Computed values

Crystal & Symmetry & System & Theory & Remark & Calculated band gap [eV] & experimental value \\
\hline
Ag₃AlGa₂S₆ & P31m & - & HSE06 & - & 2.08 & - \\
(110)-oriented AuNiSb surface & F-43m & 10.6 Å thin film & HSE06 & - & 0.00 & - \\
Mo₅Ag & C2/m & - & r²SCAN & - & 0.00 & - \\
Ca₅Bi₂O₂ & P4/mmm & - & r2SCAN50 & - & 3.66 & - \\
ordered Bi₃CuSi₀.₅Ge₀.₅Se₇ & P3 & - & HSE06 & - & 1.87 & - \\
Ra2PdO3 & Immm & (001) surface, 20.2 Å film & HSE12s & - & 1.99 & - \\
La2CuSi & R3m & - & HISS & - & 0.00 & - \\
(010)-oriented Ti₂W₂C₃ surface & C2/m & 7.6 Å thin film & r²SCAN & - & 0.00 & - \\
ordered W₀.₅Mo₀.₅SSe & Pmc2₁ & 2D sheet, number of layers: 1 & HSE12 & - & 2.23 & W0.5Mo0.5SSe (alloy, P63/mmc): optical gap = 1.74 eV (nanostructure, UV-Vis absorbance) \\
In₂Te₅(II) & - & - & r2SCAN+D3(BJ) & doubtful: the cells may differ in a second way, such as a distortion that only some of them made, so their differences needn't come from the stated change & 1.06 & - \\
ZrTa2NbN4 & P-6m2 & (11-20) surface, 6.0 Å film & HSE06 & - & 0.00 & - \\
(001)-oriented Ba₂Mg₂ScBi₄ surface & C2/m & 14.4 Å thin film & HSE06 & - & 0.00 & - \\
Ca₂Pt₂Sn & Immm & - & HSE06 & - & 0.00 & - \\
TmCo₂Ge₂ & I4/mmm & - & PBEsol+DMFT & 4f levels left out & 0.00 & - \\
(001)-oriented PtGeSb surface & P2₁/c & 11.7 Å thin film & HSE06 & - & 0.00 & - \\
ZrWMoS₆ & Cm & 2D sheet, number of layers: 1 & HSE06+D3 & - & 0.87 & - \\
(100)-oriented Th₂NBiO surface & I-4m2 & 4.1 Å thin film & HSE06 & - & 0.65 & - \\
Zr₂TiTe₆ & C2/m & 2D sheet, number of layers: 1 & HSE06+D3(BJ) & - & 0.00 & - \\
Ir3SeSTe4 & Cm & - & HSEsol & - & 0.00 & - \\
FePt2 & P-62m & (10-10) surface, 12.7 Å film & r²SCAN & - & 0.00 & - \\
TaNbSnO₆ & Cm & - & AM05 & - & 2.26 & - \\
La2FeCoO6 & R-3 & (11-20) surface, 10.9 Å film & AM05 & - & 0.00 & - \\
MgNi₂Si₂ & - & (100)-oriented film, slab thickness of about 11 Å, surface indexed in the ordered cell & r²SCAN & - & 0.00 & - \\
Rb2HfF6 & P-3m1 & - & N12-SX & - & 9.76 & - \\